{"compound": "In2Sn5 (100) surface", "space_group": "Immm", "system": "5.0 Å film", "method": "HSEsol", "theoretical band gap [eV]": 0.00}
{"compound": "BiInSe3 (010) surface", "space_group": "Pnma", "system": "6.1 Å film", "method": "HSE12s", "remark": "doubtful: the step to a band edge, which was taken from another method's bands, may not hold here", "theoretical band gap [eV]": 2.21, "observed": "BiInSe3 (alloy, R-3m): band gap = 0.85 eV (film, optical)"}
{"compound": "lanthanum oxychloride", "space_group": "P4/nmm", "method": "DFT-r2SCAN", "theoretical band gap [eV]": 4.56}
{"compound": "MgZn3SeTe3 (010) surface", "space_group": "Cm", "system": "6.4 Å film", "method": "DFT-HSE06", "theoretical band gap [eV]": 3.01}
{"compound": "TlFeBr4", "space_group": "Pnna", "system": "(001) surface, 5.1 Å film", "method": "DFT-PBEsol", "remark": "not the ground state", "theoretical band gap [eV]": 1.05}
{"compound": "CsCu3STe", "space_group": "Cm", "method": "DFT-HSE06", "remark": "doubtful: it relaxed to a cell whose proportions differ from the given one's by over 8%", "theoretical band gap [eV]": 2.60}
{"compound": "Zr4IrPt", "space_group": "P4/mcc", "method": "DFT-HSE06", "theoretical band gap [eV]": 0.00}
{"compound": "VMo8 (110) surface", "space_group": "I4/mmm", "system": "13.2 Å film", "method": "r2SCAN+SOC", "theoretical band gap [eV]": 0.00}
{"compound": "WRu2Si (110) surface", "space_group": "P4/mmm", "system": "6.0 Å film", "method": "DFT-HSE06", "theoretical band gap [eV]": 0.00}
{"compound": "AlP3", "space_group": "R-3m", "system": "(10-11) surface, 10.2 Å film", "method": "DFT-HSE06", "theoretical band gap [eV]": 1.15}
{"compound": "InGa3", "system": "(100) film, about 8 Å thick ({110} on the underlying tetragonal axes), with Sn for the outermost Ga", "method": "AM05", "theoretical band gap [eV]": 0.00}
{"compound": "EuIrSn2 (001) surface", "space_group": "Cmcm", "system": "3.7 Å film", "method": "HISS", "theoretical band gap [eV]": 0.00}
{"compound": "Zr4PtCu (100) surface", "space_group": "I422", "system": "13.3 Å film", "method": "optPBE-vdW", "theoretical band gap [eV]": 0.00}
{"compound": "K2PdS2 (010) surface", "space_group": "Cmc2_1", "system": "5.7 Å film", "method": "DFT-PBEsol", "theoretical band gap [eV]": 0.97}
{"compound": "cobalt (0001) surface", "space_group": "P6/mmm", "system": "4.0 Å film", "method": "PBEsol+DMFT", "theoretical band gap [eV]": 0.00, "observed": "bulk Co (phase not stated): band gap = 0 eV (a metal, no gap)"}
{"compound": "cadmium diarsenide", "space_group": "Pna2_1", "method": "HSEsol", "theoretical band gap [eV]": 1.51, "observed": "CdAs2 (I4122): band gap = 1.0 eV (approximate value, crystalline)"}
{"compound": "Ba2CuF6", "space_group": "Cmce", "method": "r2SCAN0", "theoretical band gap [eV]": 6.33}
{"compound": "Ba4Pb2Bi5", "space_group": "P2/m", "method": "SG4", "theoretical band gap [eV]": 0.00}
{"compound": "BaAgBi", "space_group": "P-6m2", "method": "N12-SX", "theoretical band gap [eV]": 0.00}
{"compound": "Ca2CdAg", "space_group": "P4/mmm", "method": "DFT-HSE06", "theoretical band gap [eV]": 0.00}
{"compound": "Ca2Pd4InSn (10-10) surface", "space_group": "P-3m1", "system": "7.9 Å film", "method": "DFT-HSE06", "theoretical band gap [eV]": 0.00}
{"compound": "CaLa2Zn (010) surface", "space_group": "Immm", "system": "10.8 Å film", "method": "DFT-r2SCAN", "theoretical band gap [eV]": 0.00}
{"compound": "SrMnZrN3", "space_group": "P21/m", "system": "(010) surface, 9.9 Å film", "method": "DFT-HSE06", "theoretical band gap [eV]": 0.79}
{"compound": "Ir6Zn5Ge (010) surface", "space_group": "Cmmm", "system": "6.4 Å film", "method": "r2SCAN+SOC", "theoretical band gap [eV]": 0.00}
{"compound": "Ti2MoCu", "space_group": "P4/mmm", "system": "(110) surface, 8.9 Å film", "method": "DFT-HSE06", "theoretical band gap [eV]": 0.00}
{"compound": "ScZrZn2 (110) surface", "space_group": "P4/mmm", "system": "4.6 Å film", "method": "HSEsol+SOC", "theoretical band gap [eV]": 0.00}
{"compound": "PbCd3Se2TeS", "space_group": "Fmm2", "method": "DFT-HSE06", "theoretical band gap [eV]": 1.54}
{"compound": "YZr2Zn (110) surface", "space_group": "P4mm", "system": "9.3 Å film", "method": "DFT-HSE06", "theoretical band gap [eV]": 0.00}
{"compound": "Ag2Te2Se", "space_group": "C2/m", "system": "(100) surface, 6.9 Å film", "method": "DFT-HSE06", "theoretical band gap [eV]": 0.00}
{"compound": "LaBiO2Se (010) surface", "space_group": "P2_1/m", "system": "8.1 Å film", "method": "DFT (LDA)", "theoretical band gap [eV]": 2.16}
{"compound": "NaSr2Pb2B3N6", "space_group": "Fmmm", "method": "HISS", "theoretical band gap [eV]": 1.62}
{"compound": "CuIrS2 (11-20) surface", "space_group": "R-3m", "system": "14.3 Å film", "method": "DFT-HSE06", "theoretical band gap [eV]": 1.14}